Simulation summary

According to DFT (r2SCAN), Pd3 Ti2 [Cmcm, #63] has an atomic volume of 15.4 Å3/atom. When it is measured, the volume is 15.33 Å³/atom (diffraction).
At the DFT (r2SCAN) level, Ir1 Na2 O6 Tl2 [C2/m, #12] shows a 6s orbital population per Tl atom (occupied states) of 1.0, a centre of gravity of the occupied Tl 6s states with respect to the Fermi energy of -5.56 eV, a 6p orbital population per Tl atom (occupied states) of 0.7, a centre of gravity of the occupied Tl 6p states with respect to the Fermi energy of -4.39 eV, a 5d orbital population per Ir atom (occupied states) of 6.5 and a centre of gravity of the occupied Ir 5d states with respect to the Fermi energy of -3.84 eV.
At the DFT (r2SCAN) level, Ba1 Sr5 [P6̄2m, #189] (remark: metallic, and in good metals electrons carry most of the heat) shows a bulk-to-shear modulus ratio of 1.50, a longitudinal sound velocity of 2.80 km s⁻¹, a shear-wave speed cs of 1.66 km s⁻¹, a mean sound velocity vm of 1.84 km s⁻¹, a Debye temp. of 142 K and a lower limit of lattice thermal conductivity of 0.23 W/mK.
At the r2SCAN+rVV10 level, half-Heusler LiMgBi [F4̄3m, #216] shows a band gap pressure coefficient of 127 meV/GPa, a calculated dE_g/d ln V of -4.54 eV, a calculated volume deformation potential of the minimum direct band gap of -4.54 eV and a K of 35.7 GPa.
At the DFT (r2SCAN) level, Sn1 Ti2 Zn1 [I4/mmm, #139] shows an average partial charge on titanium by Bader partitioning of 0.90 e, an average partial charge on zinc by Bader partitioning of -0.69 e and an average partial charge on tin by Bader partitioning of -1.10 e.
According to DFT (r2SCAN), Au2 In2 Pd3 [R3̄m, #166] has a Vzz at the In nucleus of 12.7 ×10²¹ V/m², an EFG asymmetry parameter η at the In site of 0.00, a magnitude of the In quadrupole coupling constant of 238 MHz and a highest NQR transition frequency for In of 39.6 MHz.
According to r2SCAN+U, NiMnV4O12 [C2] has a calculated VBM–CBM gap of 1.82 eV.
According to DFT (r2SCAN), B4 Nb1 Y1 [P6/mmm, #191] has an interband contribution to ε2 at 3 eV of 15 and an interband contribution to ε2 at 5 eV of 10.